Calculated properties

ZnSb2 (Pna21) was studied in r²SCAN, where its volume equals 31.2 Å³/atom. Within N12-SX, CaAl2P2 (R-3m) is found to have a volume of 20.9 Å³/atom. Pt₂AgAu (#10) (+2% biaxial strain in the (001) plane) was studied in HISS, where its volume equals 16.4 Å³/atom. TaRh₂Al (#123) was studied in vdW-DF3-opt1, where its volume equals 14.4 Å³/atom. TiNBr (R-3m) (-3% uniaxial strain along [11-20]) was studied in HSE06+D3(BJ), where its volume equals 15.2 Å³/atom. Experimentally, unstrained TiNBr (Pmmn) has a volume of 18.26 Å³/atom (diffraction). Within WC, AuCa (#63) is found to have a volume of 27.3 Å³/atom. Ru₅Pt (#189) was studied in GGA-PBEsol, where its volume equals 13.6 Å³/atom. Within GGA-PBEsol, ZnAlPS (#160) (+2% biaxial strain in the (10-10) plane) is found to have a volume of 20.3 Å³/atom. Within r²SCAN, Zr₃CuAl₃Si₂ (#189) is found to have a volume of 16.6 Å³/atom. Within r²SCAN, CsAgHfF₆ (#149) is found to have a volume of 22.0 Å³/atom. Within PET-MAD-S 1.6 (machine-learned potential), Rb2SnZn2Te4 (C2/m) is found to have a volume of 34.2 Å³/atom. Cu₈SF₆ (#148) was studied in B3LYP+SOC (remark: doubtful: it relaxed to a cell whose proportions differ from the given one's by over 8%), where its volume equals 13.7 Å³/atom. Within HSE06, Ag₆Ga (#12) is found to have a volume of 17.5 Å³/atom. Within CHGNet 0.3.0+D3(BJ) (machine-learned potential), ordered NbOI₀.₅Br₁.₅ (#1) (+1% uniaxial strain along [010]) is found to have a volume of 23.5 Å³/atom. PbLa2TiO6 (R-3) was studied in r²SCAN, where its volume equals 15.0 Å³/atom. Within MACE-MPA-0 (machine-learned potential), Sr₂TiSnO₆ (#12) is found to have a volume of 12.9 Å³/atom.